* tetragonal TaOsAuZn in P4mm, 8 GPa: PBEsol mean atomic volume 15.1 A^3/atom
* orthorhombic Mo2IrCu in Pmm2, 2 GPa: PET-OMAD-S (machine-learned potential) mean atomic volume 13.9 A^3/atom
* tetragonal WO3 in P-42_1m, under biaxial strain of -1% in the (001) plane: PBE mean atomic volume 14.2 A^3/atom [measured: unstrained WO3 (P21/c): volume = 13.24 Å³/atom (diffraction)]
* orthorhombic MgScGe2 in Amm2, under biaxial strain of +1.6% in the (001) plane: PET-OMAD-S (machine-learned potential) mean atomic volume 19.2 A^3/atom